DFT results

| Formula | Symmetry | System | Method | Result | expt. |
|---|---|---|---|---|---|
| cesium aluminate | Fd-3m, cubic | - | DD-RSH-CAM with spin-orbit coupling | calculated bandgap energy 8.21 eV | - |
| BTa4Zn | P4/mcc, tetragonal | - | r²SCAN | theoretical density 14.72 g cm⁻³; energy above the lowest-energy combination of other phases 10 meV atom⁻¹; cohesive energy (E_coh) 6.93 eV atom⁻¹; density of states at the Fermi energy 0.49 per eV per atom | - |
| C3Hf2Ta2(10-17) | R-3m, rhombohedral | slab: large | r²SCAN | meta-GGA (r2SCAN) adsorption energy for *F -2.371 eV | - |
| low-temperature lithium arsenate | - | - | r²SCAN+rVV10 | net magnetic moment μ 0.00 μB/atom | - |
| HfTa2 | I4/mmm, tetragonal | - | r²SCAN | ΔEf 0.10 eV atom⁻¹ | - |
| BeAl2SiP4 | I-42m | - | HSE | calculated bandgap energy 2.01 eV | - |
| Sc2(SeO3)(SeO4)(TeO3) | P21/c | - | r²SCAN+rVV10 | volume 14.4 Å3/atom | volume = 14.64 Å³/atom (298 K, diffraction) |
| Bi2O7Te2 | C2/m, monoclinic | - | HSE | calculated bandgap energy 3.65 eV | - |